[r²SCAN+U] CoO₄Sc₂ (Fd3̄m) (remark: without LO-TO splitting): highest Γ-point phonon frequency = 635 cm⁻¹
[r2SCAN meta-GGA] HN₂P (P2₁2₁2₁) (remark: without LO-TO splitting): highest Γ-point phonon frequency = 3419 cm⁻¹
[r2SCAN meta-GGA] MgZn2-type BaMg₂ (remark: without LO-TO splitting): highest Γ-point phonon frequency = 220 cm⁻¹
[r2SCAN meta-GGA] Ba3Ga4O9 (P-1) (remark: without LO-TO splitting): highest Γ-point phonon frequency = 753 cm⁻¹
[r²SCAN+U] CsCoCl3·2H2O (Pcca) (remark: without LO-TO splitting): highest Γ-point phonon frequency = 3544 cm⁻¹
[r2SCAN meta-GGA] Na3AlP2 (Ibam) (remark: without LO-TO splitting): highest Γ-point phonon frequency = 409 cm⁻¹
[r2SCAN meta-GGA] ZnS2O7 (P-1) (remark: without LO-TO splitting): highest Γ-point phonon frequency = 1355 cm⁻¹
[r2SCAN meta-GGA] BiCFO₃ (P6̄2m) (remark: has imaginary modes; without LO-TO splitting): highest Γ-point phonon frequency = 1441 cm⁻¹
[r²SCAN+U] BaFe₂O₅Sm (P4/mmm) (remark: has imaginary modes; without LO-TO splitting): highest Γ-point phonon frequency = 514 cm⁻¹
[r²SCAN+U] O₆ScVY₂ (R3) (remark: without LO-TO splitting): highest Γ-point phonon frequency = 671 cm⁻¹
[r²SCAN+U] CaCrLaMnO₆ (Pc) (remark: without LO-TO splitting): highest Γ-point phonon frequency = 758 cm⁻¹
[r2SCAN meta-GGA] AgMnO₈Se₂ (P1̄) (remark: has imaginary modes; without LO-TO splitting): highest Γ-point phonon frequency = 942 cm⁻¹
[r2SCAN meta-GGA] Al₂Ba₇O₁₉Sc₆ (P6₃/mmc) (remark: has imaginary modes; without LO-TO splitting): highest Γ-point phonon frequency = 1011 cm⁻¹
[r2SCAN meta-GGA] NiAs-type BeSe (remark: has imaginary modes; without LO-TO splitting): highest Γ-point phonon frequency = 514 cm⁻¹; vs observed: BeSe (F-43m): highest zone-centre phonon = 501 cm⁻¹ (film, Raman scattering)
[r²SCAN+rVV10] F₃IO (P2₁2₁2₁) (remark: without LO-TO splitting): highest Γ-point phonon frequency = 824 cm⁻¹
[r2SCAN meta-GGA] BLa₃O₃S₃ (P1̄) (remark: without LO-TO splitting): highest Γ-point phonon frequency = 1274 cm⁻¹